DFT results

NiAg3InBi (space group P3m1) was studied in r2SCAN meta-GGA, where its mean atomic volume equals 19.4 Å³/atom.

monoclinic NiOF3 (space group C2/m) was studied in PBEsol+DMFT (remark: doubtful: the run may have ended in a false, metastable or unconverged electronic or spin state), where its max. long-lived d moment (PM state) equals 1.882 μB and its max. instantaneous d moment equals 1.912 μB.

CsVBr6 (space group F-43m) was studied in HSE06 hybrid DFT, where its mean atomic volume equals 40.3 Å³/atom.

hexagonal CuCNSe (space group P63mc) was studied in SevenNet-0 (machine-learned potential), where its bulk modulus B0 equals 32 GPa.

Within DFT (PBEsol), tetragonal Co4ZnIn3 (space group P4/mmm) is found to have a second-order elastic constant C33 of 214.1 GPa, a second-order elastic constant C44 of 99.37 GPa, a Poisson's ratio from the Hill-averaged bulk and shear moduli of 0.313, a longitudinal wave velocity of the polycrystalline aggregate of 5.090 km/s, a polycrystalline transverse sound velocity of 2.657 km/s and an elastic Debye temperature θD of 369.9 K.

tetragonal Sr4CuAuAs2 (space group P4/mmm) was studied in HSE06 hybrid DFT, where its mean atomic volume equals 27.4 Å³/atom.

Within SevenNet-0 (machine-learned potential), monoclinic Ni2Co3RuSi4 (space group C2/m) is found to have a mean atomic volume of 12.2 Å³/atom.

LiKPb2Cl6 (space group R3) was studied in DFT (PBEsol), where its calculated direct band gap equals 3.491 eV.

W2AlInS8 (space group Cm) was studied in HSE06 hybrid DFT, where its calculated E_gap equals 0.71 eV.

Within AM05, Sc2TiGe (space group Cmcm) (remark: doubtful: it includes the strain energy of another functional's geometry) is found to have a ΔHf of -0.39 eV/atom.

orthorhombic C4H10NO5Re (space group Pca21) (at 2 GPa) was studied in r2SCAN+D3(BJ), where its CBM effective mass equals 6.91 m_0.

Within r2SCAN meta-GGA, monoclinic W3CrO12 (space group Cm) (at 15 GPa) (remark: doubtful) is found to have a harmonic mean of the directional hole effective masses of 1.558 m_0.

Within DFT (PBEsol), PtCuGaIn (space group F-43m) (remark: without LO-TO splitting) is found to have a highest Γ-point phonon frequency of 163 cm^-1.

Within r2SCAN meta-GGA, orthorhombic SrAgAs (space group Immm) is found to have a ΔHf of -0.77 eV/atom.

C2H6Cd (space group P21/c) (at 6 GPa) was studied in rev-vdW-DF2, where its calculated direct band gap equals 3.766 eV.

Sc3Ag3VTe8 (space group R-3m) (at 3 GPa) was studied in PET-OMat-S (machine-learned potential), where its mean atomic volume equals 26.3 Å³/atom.

Within DFT (PBEsol), tetragonal Zn3P2 (-1.2% uniaxial strain along [001]) (remark: doubtful: the gap is so narrow that the bands may be inverted) is found to have a CBM effective mass of 0.18 m_0.

Within r2SCAN meta-GGA, rhombohedral CrTe2F (space group R-3m) is found to have a ΔHf of -0.67 eV/atom.

Within r2SCAN meta-GGA, trigonal ordered Sr0.5Ca0.5AuGa (space group P-3m1) (-3% uniaxial strain along [0001], other dimensions held) is found to have an average nearest-neighbor distance ⟨dNN⟩ of 2.835 Å, a d_min(Ca–first shell) of 3.099 Å and a maximum first-shell Ca–neighbour separation r_max of 3.102 Å.

Within HISS, tetragonal UBiTe (space group P4/nmm) (+2% biaxial strain in the (001) plane) is found to have a magnetization M of 0.98 μB/atom. In experiments on unstrained UBiTe (P4/nmm), the saturation moment per atom is 0.7333 μB (single crystal, along c, 2 K, VSM magnetisation against field).

brannerite-type ZnV2O6 was studied in DFT (PBEsol), where its harmonic mean of the directional hole effective masses equals 1.208 m_0.

Within optB88-vdW, tetragonal La2SbSe (space group P4/mmm) is found to have a near-Fermi-level density of states (DOS, window half-width ≈ 0.4 eV) of 0.476 states/eV per atom.

Within HSE06 hybrid DFT, orthorhombic LuInOSe2 (space group Aem2) (on the lattice of LaInOSe2) is found to have a calculated direct band gap of 1.631 eV.

Within PET-OMat-S (machine-learned potential), MnNiSb2 (space group P-3m1) (remark: not the ground state) is found to have a mean atomic volume of 18.8 Å³/atom.

trigonal Fe3Ni2 (space group P-3m1) was studied in DFT (PBEsol), where its ΔHf equals 0.35 eV/atom.

trigonal Cs2YScS4 (space group P-3m1) was studied in DFT (PBEsol) (remark: without LO-TO splitting), where its highest Γ-point phonon frequency equals 329 cm^-1.

cubic Cu2O (space group Pn-3m) was studied in DFT (PBEsol), where its harmonic mean of the directional hole effective masses equals 0.325 m_0. Experiment gives Cu2O (Pn-3m) a hole mass of 0.56 m_e.

Within DFT (PBEsol), monoclinic Na2Al2As3 (space group P21/c) is found to have a min. optical phonon freq. at Γ (imag. as negative) of 32.56 cm^-1.

rhombohedral LiGaMn2O6 (space group R3) (spins ferromagnetic) was studied in HSE06 hybrid DFT, where its calculated E_gap equals 2.25 eV.

Within HSE06 hybrid DFT, trigonal CsGeO6I (space group P312) is found to have a ΔHf of -1.10 eV/atom.

rhombohedral AuMg5Ga4 (space group R-3m) was studied in PET-MAD-S 1.6 (machine-learned potential) (remark: without LO-TO splitting), where its highest Γ-point phonon frequency equals 274 cm^-1.

orthorhombic In3P2As (space group Immm) was studied in SevenNet-l3i5 (machine-learned potential), where its bulk modulus B0 equals 69 GPa.